Simulation summary

CaPdO3 (space group P6322) was studied in SG4 (remark: doubtful), where its hole effective mass m_h* harmonically averaged over directions equals 2.965 m0.
RuMoCN (space group Amm2) was studied in hybrid DFT (HSE06), where its formation enthalpy equals 0.21 eV/atom.
Bi2Na2O2SSe (space group P4mm) (uniaxial strain ε = -1.5% along [001]) was studied in r2SCAN+D4, where its volume per atom equals 18.8 Å³/atom.
Within rVV10, Mo2S3Se (space group Pm) is found to have a formation enthalpy of -0.74 eV/atom.
MgTa2O6 (space group P42/mnm) was studied in DFT (r2SCAN), where its static k value equals 31.3. Experiment gives it a static permittivity of 30.3 (ceramic, at microwave frequency).
ZnTi4 (space group I4/mmm) (-1.2% biaxial strain parallel to (100)) was studied in optB86b-vdW, where its DOS near E_F (about ±0.2 eV) equals 1.321 states/eV per atom.
ScLaNa2SeS3 (space group Pm) ((010) in-plane biaxial strain of +2%, no out-of-plane cell relaxation) was studied in DFT (r2SCAN), where its strain-induced change in total energy equals 6.096 meV per atom and its average in-plane stress (tensile positive) equals 1.970 GPa.
Mg2NF (space group I41/amd) (at 10 GPa) was studied in DFT (r2SCAN) (remark: without LO-TO splitting), where its highest phonon wavenumber at q = 0 (without LO–TO splitting) equals 654 1/cm.
Within PBEsol on HSE06 bands+SOC, InGaAl2N4 (space group I-42m) is found to have a basal-plane hole mobility at room temperature of 59.59 cm²/Vs, a μ_h (∥ c, 300 K) of 57.60 cm²/Vs, a μ_p (∥ strained plane, avg., 300 K) of 59.59 cm²/Vs and a hole mobility μ_⊥ at room temperature (perpendicular to the strain plane) of 57.60 cm²/Vs.
TiSiC2 (space group P63mc) was studied in MS-PBEl, where its theoretical band gap E_g equals 1.17 eV.
Within rev-vdW-DF2, rock-salt ScS (space group Fm-3m) is found to have a DOS near E_F (about ±0.2 eV) of 0.516 states/eV per atom and an average electron speed at the Fermi level of 7.428 10⁵ m/s.
hcp Ba (space group P63/mmc) was studied in DFT (r2SCAN), where its volume per atom equals 65.6 Å³/atom. Experimentally, Ba (Im-3m) has a volume of 63.44 Å³/atom (300 K, diffraction).
AgAuScY (space group F-43m) was studied in PET-OMat-S (machine-learned potential), where its volume per atom equals 21.8 Å³/atom.
HfCo2Si2 (space group I4/mmm) was studied in PBEsol+DMFT, where its largest local d moment surviving at long times in the paramagnet equals 0.131 Bohr magnetons, its max. d-shell μ_inst equals 1.347 Bohr magnetons and its QP mass enhancement equals 1.229.
Ni4AuCuSn2 (space group Amm2) was studied in DFT (PBEsol), where its lowest optical phonon frequency at Γ (imaginary shown as negative) equals 55.51 1/cm, its electron-phonon coupling constant λ equals 0.271 and its mean free path of electrons at room temperature equals 7.928 nm.
Within DFT (PBEsol), Mg5Se2Te3 (space group R3m) is found to have a formation enthalpy of -0.96 eV/atom.